Cr3Fe3Sn2 (space group Amm2) by GGA-PBEsol -> near-Fermi-level density of states (DOS, window half-width ≈ 0.2 eV) 0.847 states/eV per atom, spin polarization around the Fermi energy 11.09 %, maximum local spin moment 2.072 μ_B
IrCo2Pt (space group C2/m), -1% biaxial strain in the (001) plane by GGA-PBE -> near-Fermi-level density of states (DOS, window half-width ≈ 0.2 eV) 1.195 states/eV per atom, mean Fermi velocity ⟨v_F⟩ 3.242 10⁵ m/s, spin polarization around the Fermi energy -31.59 %, maximum local spin moment 1.830 μ_B
Hf2Nb2TiC5 (space group I4mm), at 6 GPa by GGA-PBEsol -> near-Fermi-level density of states (DOS, window half-width ≈ 0.2 eV) 0.276 states/eV per atom
ordered Cd0.1Zn0.9 (space group Amm2), at 5 GPa by GGA-PBEsol -> near-Fermi-level density of states (DOS, window half-width ≈ 0.2 eV) 0.197 states/eV per atom
CaCu5-type YCo5, uniaxially strained by -2.25% along [0001] by LDA -> near-Fermi-level density of states (DOS, window half-width ≈ 0.2 eV) 1.788 states/eV per atom, spin polarization around the Fermi energy -60.65 %
CSi3 (space group R3m) by r²SCAN -> near-Fermi-level density of states (DOS, window half-width ≈ 0.2 eV) 0.155 states/eV per atom, mean Fermi velocity ⟨v_F⟩ 6.685 10⁵ m/s
ZrMoPd6 (space group Pmm2), at the lattice parameters of ZrMoNi6 by WC -> near-Fermi-level density of states (DOS, window half-width ≈ 0.2 eV) 0.533 states/eV per atom
Co2FeAl (space group Fm-3m), +1.5% strain along [001], no Poisson relaxation by PBE+rVV10L (remark: doubtful) -> near-Fermi-level density of states (DOS, window half-width ≈ 0.2 eV) 0.256 states/eV per atom, spin polarization around the Fermi energy 69.47 %
ordered Ta0.25Nb0.75N (space group Imm2), -1.2% equibiaxial strain in (001) by GGA-PBEsol -> near-Fermi-level density of states (DOS, window half-width ≈ 0.2 eV) 0.195 states/eV per atom, strain energy per atom 7.112 meV atom⁻¹, mean in-plane normal stress in the tension-positive convention -8.985 GPa
B2 TaMo by GGA-PBEsol -> near-Fermi-level density of states (DOS, window half-width ≈ 0.2 eV) 0.591 states/eV per atom, mean Fermi velocity ⟨v_F⟩ 8.008 10⁵ m/s
LaFe2 (space group Fd-3m), AFM, alternating (001) planes by GGA-PBEsol -> near-Fermi-level density of states (DOS, window half-width ≈ 0.2 eV) 2.092 states/eV per atom, maximum local spin moment 1.452 μ_B
Ga5PAs2Sb2 (space group R3m), at 1.5 GPa by GGA-PBEsol (remark: doubtful) -> near-Fermi-level density of states (DOS, window half-width ≈ 0.2 eV) 0.033 states/eV per atom
TlNbCGe (space group R3m) by revTPSS -> near-Fermi-level density of states (DOS, window half-width ≈ 0.2 eV) 0.407 states/eV per atom, mean Fermi velocity ⟨v_F⟩ 5.821 10⁵ m/s
NbWS3Se (space group P3m1), +1.2% biaxial strain in the (0001) plane by rev-vdW-DF2 (remark: doubtful: the average over energy may be far from the value at the Fermi level itself, and can even change the other way) -> near-Fermi-level density of states (DOS, window half-width ≈ 0.2 eV) 0.463 states/eV per atom
L10 NiFe (space group P4/mmm), +1.8% shear strain between [110] and [001] by WC -> near-Fermi-level density of states (DOS, window half-width ≈ 0.2 eV) 0.648 states/eV per atom, mean Fermi velocity ⟨v_F⟩ 4.528 10⁵ m/s, spin polarization around the Fermi energy -28.00 %, maximum local spin moment 2.515 μ_B, strain energy per atom 1.602 meV atom⁻¹, τ_shear 2.553 GPa; vs experimental value: unstrained NiFe (alloy, Fm-3m): ordered moment = 2.6 μB (for Fe, neutron diffuse scattering)
NbAl2 (space group P6/mmm) by WC -> near-Fermi-level density of states (DOS, window half-width ≈ 0.2 eV) 0.581 states/eV per atom, mean Fermi velocity ⟨v_F⟩ 4.255 10⁵ m/s